Computed values

compound  symmetry  system  lab value  theory  remark  result
CsCl-type AgLa  Pm-3m  -  -  DFT (PBE)  -  density of states within about 0.2 eV of the Fermi level 1.103 states/eV per atom; mean Fermi velocity 4.372 10⁵ m/s
HfO8Ti2Zr  C2/m  -  -  DFT (PBE)  doubtful: it includes the strain energy of another functional's geometry  energy of formation -3.08 eV per atom
Ba3O9Ti2Zr  Cmm2  -  -  DFT (r2SCAN)  -  longest distance from Zr to its first shell of neighbours 2.104 Å
PbCdS2  Cm  -  -  DFT-LDA  -  energy of formation -0.67 eV per atom
AsSb3Se3Te3  Cm  at 4 GPa  -  PBE+D3(BJ)  -  volume 25.5 Å³ per atom
C8PbSi7  P3m1  -  -  GFN1-xTB (tight binding)  -  lowest optical phonon at the zone centre (negative if imaginary) 59.94 cm⁻¹
HfO2  Pca2_1  +1.6% strain along [010], no Poisson relaxation  -  rev-vdW-DF2  -  hole mass (harmonic mean over directions) 1.755 m_e; energy relative to the unstrained cell 3.485 meV/atom; uniaxial stress, positive in tension 6.346 GPa
zinc-blende HgSe  -  biaxial ε∥ = +2.4%, (001) plane  unstrained HgSe (F-43m): volume = 28.15 Å³/atom (diffraction)  DFT (PBEsol)  -  volume 29.3 Å³ per atom
Cr3Ga4Pt9  P4/mmm  -  -  DFT (PBE)  -  lattice constant a 5.685 Å; lattice constant c 7.430 Å
CuInO  Cmme  -  -  r2SCAN+D3(BJ)  doubtful  density of states within about 0.2 eV of the Fermi level 0.104 states/eV per atom
Bi2Te3  -  sheet  -  RPBE  -  ionization potential 5.35 eV
ordered K0.5Na0.5Cl  R-3m  -  -  RPBE  -  energy of formation -1.84 eV per atom
CoNiCuGa  F-43m  -  -  MACE-MPA-0 (machine-learned potential)  -  elastic constant C11 155.7 GPa; elastic constant C12 161.6 GPa; elastic constant C44 108.6 GPa
ordered Ga0.5Al0.5N  P3m1  biaxial ε∥ = +2.25%, (0001) plane  -  PET-OMat-S (machine-learned potential)  -  energy relative to the unstrained cell 14.33 meV/atom; mean in-plane stress, positive in tension 8.774 GPa
Bi2Ni3Sn2  C2/m  biaxial ε∥ = -0.75%, (001) plane  -  DFT-LDA  -  volume 18.3 Å³ per atom
C4GeSi4Sn  Imm2  -  -  DFT (PBEsol)  -  volume 13.0 Å³ per atom
MnO8SnTa2  C2/m  AFM stacking of FM (110) layers  -  hybrid DFT (HSE06)  -  largest spin moment on one atom 4.560 μB
MgCdCl4  -  sheet, -2% uniaxial strain in its plane, at right angles to a shortest lattice vector  -  HSE06@PBE  -  calculated band gap 5.79 eV
BiGe2SbTe5  P1  ordered P1 structure with 33% unlike-atom pairs  -  r2SCAN+SOC  doubtful: it includes the strain energy of another functional's geometry  energy relative to the Cm order -4.170 meV/atom
TaSnS4  Cmmm  at 3 GPa  -  DFT (PBEsol)  -  lattice constant a 8.335 Å; lattice constant b 8.229 Å; lattice constant c 3.677 Å; density 5.636 g/cm³; mean distance to the nearest neighbour 2.431 Å; mean distance from the Ta site to its 6 nearest neighbours 2.424 Å
Hf2NbMoN4  P3m1  +1.6% biaxial strain in the (0001) plane, other dimensions held  -  DFT (r2SCAN)  -  density of states within about 0.2 eV of the Fermi level 0.523 states/eV per atom
Al3As2Sb  I-4m2  +1% biaxial strain in the (001) plane  -  DFT (PBE)  doubtful  mean electronic relative permittivity 10.69; long-wavelength refractive index (mean over directions) 3.270
Al2ScTa  Pmn2_1  biaxial ε∥ = +1%, (001) plane  -  DFT (PBEsol)  -  density of states within about 0.2 eV of the Fermi level 0.628 states/eV per atom; energy relative to the unstrained cell 1.633 meV/atom; mean in-plane stress, positive in tension 1.455 GPa
AlAuTe2  P3m1  -  -  DFT (PBEsol)  -  volume 30.2 Å³ per atom